DFT results

Within HISS, orthorhombic SrSnS3 (Pnma, no. 62) (at the lattice parameters of CaSnS3) is found to have a computed smallest direct gap of 1.998 eV.
Within DD-r2SCANH, tetragonal ordered AlP0.4As0.6 (I-4m2, no. 119) is found to have a computed smallest direct gap of 2.509 eV.
orthorhombic SiSe2 (C2221, no. 20) was studied in B1WC, where its computed smallest direct gap equals 2.947 eV.
tetragonal CuInGeS4 (I-4, no. 82) (biaxially strained by +3% in the (100) plane) was studied in HSE, where its computed smallest direct gap equals 2.171 eV.
Within CAM-B3LYP, orthorhombic Rb4I3BrF4 (Amm2, no. 38) (+1.5% strain along [001], no Poisson relaxation) is found to have a computed smallest direct gap of 5.731 eV.
Within RS-DDH+SOC, monoclinic SnBr2 (C2/m, no. 12) is found to have a computed smallest direct gap of 2.897 eV. When SnBr2 (Pnma) is measured, the band gap is 3.4 eV (powder, 300 K, diffuse reflectance).
Within HSE, GaAlSe3 (R32) (on the lattice of GaAlS3) is found to have a computed smallest direct gap of 1.880 eV.
Within DFT-LDA, cubic Al3BN4 (P-43m, no. 215) (biaxially strained by -0.5% in the (110) plane) is found to have a computed smallest direct gap of 3.237 eV.
InGaY2N4 (R3m) (+3.6% uniaxial strain along [11-20], other dimensions held) was studied in GGA-PBEsol, where its computed smallest direct gap equals 0.660 eV.
Within HSE, monoclinic ordered Mg0.75Zn0.25O (C2/m, no. 12) ((100) biaxial strain, ε∥ = +1.5%, ε⊥ = 0) is found to have a computed smallest direct gap of 5.272 eV.
CaHfN2 (I41/amd) was studied in HSE12s, where its computed smallest direct gap equals 1.133 eV.
Within DD-r2SCANH, Cs2SrZn2Se3S (Cm) is found to have a computed smallest direct gap of 3.619 eV.
Within HSE, monoclinic SnHg2TeSSe (P21, no. 4) is found to have a computed smallest direct gap of 1.966 eV.
rhombohedral MgCN2 (R-3m, no. 166) was studied in GGA-PBEsol, where its computed smallest direct gap equals 4.498 eV.
Within HSE, tetragonal ZnSnP2 (P-4m2, no. 115) (P = 4 GPa) is found to have a computed smallest direct gap of 1.616 eV. In the lab, ZnSnP2 (I-42d) at ambient pressure shows a band gap of 1.66 eV.
NaAsS2 (R-3m) was studied in r2SCANh, where its computed smallest direct gap equals 2.413 eV. In the lab, NaAsS2 (P21/c) shows a band gap of 2.23 eV.